{"compound": "Na2MgSiTe4", "space_group": "I-42m", "method": "vdW-DF2", "calculated bandgap energy [eV]": 0.68}
{"compound": "NiSi2", "space_group": "Fm-3m", "system": "+1.5% biaxial strain in the (110) plane", "lab value": "unstrained NiSi2 (Fm-3m): density 4.83 g/cm³", "method": "r²SCAN", "ρ [g/cm^3]": 4.800, "average distance from each atom to its closest neighbor [angstrom]": 2.336, "shortest Si nearest-neighbour distance [angstrom]": 2.336, "largest Si–ligand distance in the first coordination shell [angstrom]": 2.356, "strain perpendicular to the (110) plane [%]": -1.122}
{"compound": "AlTi4Mg3", "space_group": "P4/mmm", "method": "HSE", "average volume per atom [Å^3/atom]": 17.9}
{"compound": "TiScB4", "space_group": "P6/mmm", "method": "GGA-PBEsol", "bulk modulus B0 [GPa]": 230}
{"compound": "In3ScSe4Te2", "space_group": "Cm", "method": "r²SCAN", "remark": "doubtful: it includes the strain energy of another functional's geometry", "ΔEf [eV per atom]": -0.86}
{"compound": "CuLaO3", "space_group": "R-3c", "lab value": "volume 11.54 Å³/atom (diffraction)", "method": "WC", "average volume per atom [Å^3/atom]": 11.4}
{"compound": "In2Ga5P6Sb", "space_group": "R3m", "method": "PET-OMAD-S (machine-learned potential)", "Hill-averaged shear modulus GH [GPa]": 30.84, "Young's modulus (Voigt–Reuss–Hill average) [GPa]": 80.43, "second-order elastic constant C11 [GPa]": 119.2, "second-order elastic constant C12 [GPa]": 46.20, "second-order elastic constant C13 [GPa]": 36.86, "second-order elastic constant C33 [GPa]": 138.4}
{"compound": "PtFe", "space_group": "P4/nmm", "lab value": "PtFe (CuAuI type, P4/mmm): ordered moment 2.8 μB (for Fe, 300 K, atomically ordered)", "method": "GGA-PBEsol", "density of states within about 0.2 eV of the Fermi energy [states/eV per atom]": 0.803, "average Fermi velocity [10⁵ m/s]": 3.804, "spin polarisation of the electronic states near the Fermi level [%]": -30.43, "largest on-site spin moment [μ_B]": 2.827}
{"compound": "Y2CuAl", "space_group": "Fm-3m", "method": "r²SCAN", "ΔEf [eV per atom]": -0.33}
{"compound": "InAgCl4", "space_group": "I-4", "system": "pressurized to 3 GPa", "method": "HSE", "minimum optical phonon frequency ω_min at the Γ point (imaginary modes negative) [cm^-1]": 34.80}
{"compound": "BiAsSe2Te", "space_group": "P21/m", "system": "pressurized to 3 GPa", "method": "r²SCAN+D3(BJ)", "minimum optical phonon frequency ω_min at the Γ point (imaginary modes negative) [cm^-1]": -29.90}
{"compound": "Ti6CN5", "space_group": "P-6m2", "method": "PET-OMat-S (machine-learned potential)", "minimum optical phonon frequency ω_min at the Γ point (imaginary modes negative) [cm^-1]": 77.47}